Compound & Symmetry & measured & Method & Remark & Volume [Å³/atom] \\
\hline
Co12HfTiSi8 & P-6m2 & - & r2SCAN+rVV10 & - & 11.4 \\
Ba5S4Te & Immm & - & r²SCAN & - & 35.3 \\
Ba$_{3}$ReO$_{6}$ & I4/m, No. 87 & - & MACE-MPA-0 (machine-learned potential) & - & 17.4 \\
Ti$_{2}$FePdSb$_{2}$ & I$\bar{4}$2d, No. 122 & - & MACE-MPA-0 (machine-learned potential) & - & 17.9 \\
Ti$_{6}$V$_{2}$FePt$_{3}$N$_{3}$ & C2/m, No. 12 & - & GGA-PBEsol & doubtful: it relaxed to a cell whose proportions differ from the given one's by over 8% & 12.6 \\
Ca$_{3}$FeN$_{3}$ & Cmcm, No. 63 & - & r²SCAN & - & 15.2 \\
Au$_{6}$Mg$_{5}$Cu$_{3}$ & Amm2, No. 38 & - & PET-MAD-S 1.6 (machine-learned potential) & - & 16.7 \\
MoNi3 & P63/mmc & MoNi3 (Pmmn): volume 11.90 Å³/atom (diffraction) & r²SCAN & - & 11.6 \\
Mg$_{2}$Zn$_{4}$S$_{5}$Se & P1, No. 1 & - & GGA-PBEsol & - & 20.8 \\
CdHg$_{4}$S$_{2}$Se$_{3}$ & Imm2, No. 44 & - & r²SCAN & - & 28.0 \\
VMoN & P4/nmm, No. 129 & - & PET-OMat-S (machine-learned potential) & - & 11.2 \\
Ge3Te4 & R-3m & - & LDA & - & 26.4 \\
BaSr$_{3}$Au$_{8}$Al$_{4}$Sn$_{4}$ & I4mm, No. 107 & - & SOGGA11 & - & 24.1 \\
NbPtGe & Pnma, No. 62 & - & r²SCAN & - & 16.0 \\
Zr$_{2}$Ta$_{3}$Si$_{4}$ & P2$_{1}$/c, No. 14 & - & HSE12s & - & 16.4 \\
V2Mo3 & R-3m & - & PET-OMAD-S (machine-learned potential) & - & 14.3 \\